First-principles data

compound & space group & system & functional & remark & result & experimental value \\
\hline
β-CsCl & - & (001) plane strained biaxially by -1% & DFT-PBEsol & - & theoretical density 3.462 g/cm³; mean distance to the closest neighbouring atom 3.416 Å; minimum distance from Cs to its nearest neighbors 3.416 Å; longest Cs bond length in the first coordination shell 3.460 Å; out-of-plane strain ε$_{⊥}$ for the (001) orientation 0.297 % & unstrained CsCl (halite type, Fm-3m): density = 3.23 g/cm³ (high-temperature phase) \\
Pb$_{7}$S$_{5}$Te$_{2}$ & No. 12 & uniaxially strained by +1.5% along [010] & HSE06@PBE & doubtful: the step to a band edge, which was taken from another method's bands, may not hold here & calculated band gap 0.61 eV & - \\
α-Pt$_{2}$Si & - & - & DFT-PBEsol & - & lowest zone-center optical phonon frequency (negative if imaginary) 137.6 cm⁻¹ & - \\
Ni$_{2}$HgSn & No. 183 & - & DFT-PBEsol & - & theoretical density 10.76 g/cm³; mean distance to the closest neighbouring atom 2.590 Å; lattice parameter a 5.205 Å; c lattice constant 8.615 Å & - \\
ordered KCl$_{0.75}$Br$_{0.25}$ & No. 47 & - & MACE-MPA-0 (machine-learned potential) & - & lowest zone-center optical phonon frequency (negative if imaginary) 31.11 cm⁻¹ & - \\
CoPd & No. 166 & (10$\bar{1}$0) plane strained biaxially by -1.5% & DFT-PBEsol & - & out-of-plane strain ε$_{⊥}$ for the (10$\bar{1}$0) orientation 1.353 % & - \\
cubic Na$_{3}$SbSe$_{4}$ & - & (001) plane strained biaxially by -2.4% & SevenNet-0 (machine-learned potential) & - & atomic volume 26.2 Å³ per atom & unstrained Na3SbSe4 (I-43m): volume = 26.38 Å³/atom (diffraction) \\
Co$_{4}$B$_{3}$ & No. 15 & uniaxially strained by +1% along [001], zero transverse strain & DFT-PBE & - & N(E) within ~0.4 eV of E$_{F}$ 0.953 states/eV per atom; degree of spin polarisation around E$_{F}$ -25.58 %; maximum local spin moment 0.345 μB; E(ε) − E(0) 0.863 meV per atom; uniaxial stress (tension positive) 3.358 GPa & - \\
Li$_{3}$SrAlTe$_{4}$ & No. 215 & biaxially strained by +2% in the (001) plane, cell otherwise fixed & DFT-PBEsol & - & calculated band gap 1.14 eV & - \\
Ba2CuWSe6 & I4/m & - & DFT-PBEsol & - & atomic volume 25.0 Å³ per atom & - \\
MgGa2Se4 & I-42m & - & PET-OMat-S (machine-learned potential) & - & C$_{44}$ 20.42 GPa; ω$_{max}$(Γ) of the simulation cell 290.2 cm⁻¹; Poisson's ratio (Voigt–Reuss–Hill average) 0.266; longitudinal wave velocity of the polycrystalline aggregate 3.738 km/s; aggregate shear-wave velocity V$_{S}$ 2.111 km/s; Debye temperature from elastic constants 235.6 K & - \\
ordered NbMoSe$_{2.5}$Te$_{1.5}$ & No. 156 & - & optB88-vdW & doubtful: it includes the strain energy of another functional's geometry & E$_{f}$ -0.52 eV per atom & - \\
CdCuAl4O8 & F-43m & - & SevenNet-l3i5 (machine-learned potential) & - & E$_{f}$ -2.34 eV per atom & - \\
Cs$_{2}$S$_{3}$ & No. 36 & - & HSE06@PBE & - & calculated band gap 2.41 eV & - \\
CdCl2-type CoCl$_{2}$ & - & uniaxially strained by +1.6% along [11$\bar{2}$0], zero transverse strain & PBE+rVV10L & - & net magnetization 1.00 Bohr magnetons per atom & - \\
Sc3AlN4 & Pmmm & +1.5% biaxial strain in the (100) plane, other dimensions held & DFT-r2SCAN & doubtful: two programs disagree under PBEsol & lowest zone-center optical phonon frequency (negative if imaginary) -158.6 cm⁻¹ & - \\
Nb$_{5}$S$_{8}$ & - & 2D form, both in-plane lattice constants changed by +0.8% & RPBE & - & calculated band gap 0.00 eV & - \\
ordered Sn$_{0.5}$Ge$_{0.5}$Te & No. 123 & - & DFT-PBE & - & atomic volume 30.6 Å³ per atom & - \\
In$_{2}$S$_{3}$ & No. 167 & - & PET-OMat-S+D3(BJ) (machine-learned potential) & - & atomic volume 22.2 Å³ per atom & volume = 21.83 Å³/atom (diffraction) \\
GeBiSbTe4 & - & nanosheet, biaxial in-plane strain ε = +1% & PET-OMAD-S (machine-learned potential) & - & E(ε) − E(0) 1.108 meV per atom; average in-plane stress σ$_{2D}$ (+ tensile, − compressive) 0.771 N/m & - \\
Ni$_{5}$Cd$_{4}$Ga & No. 83 & - & PET-OMat-S (machine-learned potential) & - & Hill-averaged shear modulus G$_{H}$ 24.60 GPa; Young's modulus (Voigt–Reuss–Hill average) 68.83 GPa; C$_{11}$ 167.8 GPa; C$_{12}$ 71.97 GPa; C$_{13}$ 97.32 GPa; C$_{33}$ 152.4 GPa & - \\
NbWMo$_{2}$Se$_{8}$ & No. 187 & uniaxially strained by +1.5% along [1$\bar{1}$00], zero transverse strain & DFT (LDA) & - & N(E) within ~0.4 eV of E$_{F}$ 0.228 states/eV per atom & - \\
Mg$_{2}$ZnO$_{3}$ & No. 164 & (11$\bar{2}$0) plane strained biaxially by +0.5% & SCAN & - & electron band mass 0.33 m0 & - \\
Si$_{2}$N$_{2}$O & No. 36 & - & SevenNet-0+D3(BJ) (machine-learned potential) & - & E$_{f}$ -1.75 eV per atom & formation enthalpy = -887.5 kJ/mol (sinoite, 298.15 K) \\